Simulation summary

r²SCAN run on Ni2PtCu2Al5 (R-3m) finished: mean atomic volume = 13 Å3/atom
r²SCAN run on tetragonal chromium monoboride finished: K0 = 270 GPa [measured: CrB (Cmcm): bulk modulus 269 GPa (powder, X-ray diffraction under hydrostatic compression)]
DD-r²SCANH with spin-orbit coupling run on AgCu₂TaSe₄ (Pma2, orthorhombic) finished: bandgap difference (lowest direct − fundamental, DD-r2SCANH) = 0.09 eV
r²SCAN run on ScZr3N (Pm-3m) finished: heat of formation = -0.8 eV per atom
r²SCAN run on LiGdCu₈Sb₆F₄₈ (R-3, rhombohedral) finished: modulus of rigidity (G) = 12 GPa, Young modulus = 31 GPa
r²SCAN run on Eu₂NiN (Cmcm, orthorhombic) finished: maximum on-site magnetic moment = 6.46 μB, magnetization = 2.00 T, absolute value of the spin polarization at EF = 89 %
r²SCAN run on TbNiIrAs₂(103) (P4/nmm, tetragonal), no spin finished: work function = 4.3 eV
r²SCAN run on Y₂BeAlBO₇ (P2₁, monoclinic) finished: modulus of rigidity (G) = 95 GPa, Young modulus = 241 GPa
HSE run on TlCa₆La₅Ga₁₈O₆S₃₆ (P1, triclinic) finished: mean atomic volume = 22 Å3/atom
r²SCAN run on lead tetroxide (P2₁/c, monoclinic) finished: modulus of rigidity (G) = 16 GPa, Young modulus = 39 GPa
r²SCAN+rVV10 run on LiSrAs(20-21) (P6₃/mmc, hexagonal) (remark: perhaps lowered by a distortion) finished: surface energy = 0.9 J/m^2
HSE run on BaAl₂C₂ (I4/mmm, tetragonal) finished: calculated minimum direct band gap = 1.67 eV, calculated band gap with SOC = 0.88 eV
r²SCAN+rVV10 run on InSbSe (Pm, monoclinic) finished: D_calc = 5.23 g cm⁻³, decomposition energy ΔEd (compound minus competing phases) = 29 meV per atom, cohesion energy = 3.12 eV per atom
r²SCAN+rVV10 run on PbNb2O6 (C2/c) finished: K0 = 110 GPa
r²SCAN run on Np4CN3 (Pm-3m) finished: mean atomic volume = 16 Å3/atom
r²SCAN run on LaY₂Hf₆N₉ (P-31m, trigonal) finished: D_calc = 10.93 g cm⁻³, decomposition energy ΔEd (compound minus competing phases) = 44 meV per atom, cohesion energy = 7.07 eV per atom, DOS at the Fermi level = 0.25 per eV per atom
G0W0 with spin-orbit coupling run on CdTe2 (Pa-3) finished: calculated electronic band gap = 1.1 eV [measured: CdTe2 (Pa-3): band gap 1.08 eV (film, indirect gap)]
GGA-PBEsol run on KNi₄P₃ (P4/mmm, tetragonal) finished: K0 = 71 GPa
r²SCAN+D4 run on Pt₂GaGeSe₈ (P2/m, monoclinic), neutral selenium vacancy (VSe), Se-rich finished: defect formation energy = 0.7 eV
r²SCAN+rVV10 run on Th₅Bi₃(0001) (P6₃/mcm, hexagonal) finished: surface energy = 1.1 J/m^2
r²SCAN+rVV10 run on Na2InGaGe4N8 (P1), (01-2) surface (remark: from the mean of two faces 0.8 eV apart; a learned potential puts a cut that couldn't be used 0.22 J/m² lower) finished: depth of the conduction band minimum below the vacuum level in semilocal DFT = 3.86 eV, semilocal ionization energy = 5.79 eV
GGA-PBEsol run on HfTa₂C₃ (Immm, orthorhombic) finished: D_calc = 14.11 g cm⁻³, decomposition energy ΔEd (compound minus competing phases) = 3 meV per atom, DOS at the Fermi level = 0.28 per eV per atom
HSE run on Cd₃ZnO₄ (R32, rhombohedral) finished: calculated electronic band gap = 1.7 eV [measured: Cd3ZnO4 (alloy, Fm-3m): optical gap 2.8 eV]
r²SCAN+rVV10 run on MgGaS2Cl (P-3m1) finished: heat of formation = -1.4 eV per atom